Simulation summary

PBE predicts that Mn3 O6 S1 (No. 148) (remark: not the ground state) has a highest spin moment of any atom of 4.442 Bohr magnetons.
PBEsol predicts that Ag1 Cl1 (No. 186) has a lowest q = 0 optical phonon frequency ν$_{opt}$ (minus sign if imaginary) of 14.86 cm^-1.
PBE gives O1 Pb6 Te5 (No. 12) (-1.2% biaxial strain in the (001) plane) a longest O–neighbour distance in the first coordination sphere of 2.322 Å and a strain along the (001) plane normal of 0.667 %.
PBEsol predicts that Hf2Au (I4/mmm) has a calculated band-gap energy of 0.0 eV.
PBEsol gives a nanosheet of Hg2 In2 O5 a calculated band-gap energy of 0.0 eV.
Measurements on N1 Nb1 (Fm-3m) find a volume of 10.47 Å³/atom (diffraction). r2SCAN predicts that N1 Nb1 (No. 109) has a volume of 11 Å³/atom.
HSEsol predicts that As3 Cd4 Cs1 (No. 123) has a calculated minimum vertical band gap of 0.747 eV.
PET-OMAD-S+D3(BJ) (machine-learned potential) gives Ga3PAsSb (Imm2) (remark: without LO-TO splitting) a highest-frequency Γ mode without LO–TO splitting of 338 cm^-1.